First-principles data

compound & symmetry & system & method & remark & highest Γ-point phonon frequency [cm-1] & measured \\
\hline
NaIrF$_{6}$ & R$\bar{3}$, no. 148 & - & r2SCAN meta-GGA & doubtful: the run may have ended in a false, metastable or unconverged electronic or spin state; without LO-TO splitting & 669 & - \\
theta-Al$_{2}$O$_{3}$ & C2/m, no. 12 & (001) biaxial strain, ε = -2% & r2SCAN meta-GGA & without LO-TO splitting & 851 & unstrained Al2O3 (corundum, R-3c): highest zone-centre phonon 751 cm⁻¹ (ceramic, Raman backscattering) \\
CoPdAs & F-43m & on the lattice of RuPdAs & HSE06 hybrid DFT & doubtful: the cells may be in different spin or electronic states, so their differences needn't come from the stated change; without LO-TO splitting & 227 & - \\
Ga2Sb2TeS3Se2 & P1 & on the lattice of Ga2Al2TeS3Se2 & DFT (PBEsol) & without LO-TO splitting & 353 & - \\
NbW$_{4}$Mo & C2/m, no. 12 & -1.5% [010] uniaxial strain & r2SCAN meta-GGA & without LO-TO splitting & 272 & - \\
K$_{3}$BO$_{3}$ & P6$_{3}$/m, no. 176 & - & DFT (PBEsol) & without LO-TO splitting & 1215 & - \\
orthorhombic HgO & - & (001) biaxial strain, ε = -1% & rVV10 & without LO-TO splitting & 530 & - \\
Ga$_{2}$Al$_{2}$In$_{3}$P$_{7}$ & Imm2, no. 44 & - & DFT (PBEsol) & without LO-TO splitting & 431 & - \\
WRuCu2 & Ama2 & - & DFT (PBEsol) & without LO-TO splitting & 258 & - \\
MoSSe & Pmn21 & - & r2SCAN+rVV10 & without LO-TO splitting & 454 & MoSSe (P3m1): highest zone-centre phonon 442 cm⁻¹ (film, 1 layer, 10 K, Raman) \\
MgHg$_{5}$Se$_{2}$Te$_{4}$ & Cm, no. 8 & pressure: 2 GPa & DFT (PBEsol) & without LO-TO splitting & 284 & - \\
MgWRh$_{2}$ & P4/mmm, no. 123 & - & PET-OMAD-S (machine-learned potential) & without LO-TO splitting & 293 & - \\
Na$_{2}$PbHgCl$_{6}$ & R3, no. 146 & -0.75% [1$\bar{1}$00] uniaxial strain & DFT (PBEsol) & without LO-TO splitting & 239 & - \\
Mg4STe3 & Cm & - & DFT (PBEsol) & without LO-TO splitting & 326 & - \\
Lu$_{3}$Ni$_{2}$O$_{6}$ & I4/mmm, no. 139 & - & DFT (PBEsol) & without LO-TO splitting & 649 & - \\
CsLaO$_{2}$ & P6$_{3}$/mmc, no. 194 & - & r2SCAN meta-GGA & without LO-TO splitting & 431 & - \\